formula; symmetry; experiment; functional; volume [Å³ per atom]
Ta2O5; Pmmn; Ta2O5 (Pmmm): volume 12.73 Å³/atom (diffraction); r2SCAN+D3(BJ); 13.7
Rb2H2S; C2/c; -; WC; 22.6